- SrMg2As2O8 (R-3): r2SCAN+D3(BJ) lowest zone-center optical phonon frequency (negative if imaginary) 74.48 cm⁻¹, ε∞ (isotropic average) 3.043, n∞ (orientational average) 1.744, refractive index difference ne − no -0.015
- tetragonal lanthanum orthovanadate: DFT (r2SCAN) (remark: without LO-TO splitting) ω_max(Γ) 884 cm⁻¹; vs measured: LaVO4 (monoclinic monazite, P21/c): highest zone-centre phonon = 874.1 cm⁻¹ (powder, 300 K, Raman spectroscopy)
- Pb3ZnSe4 (Amm2): vdW-DF2 electron effective mass m* 0.27 m0
- In6Si5 (R-3c): hybrid DFT (HSE06) calculated lowest direct band-gap energy E_dir 0.606 eV, reciprocal of the direction-averaged inverse hole effective mass 0.206 m0, G_VRH 38.80 GPa, Young's modulus E in the Hill approximation 96.55 GPa, second-order elastic constant C11 110.4 GPa, second-order elastic constant C12 36.79 GPa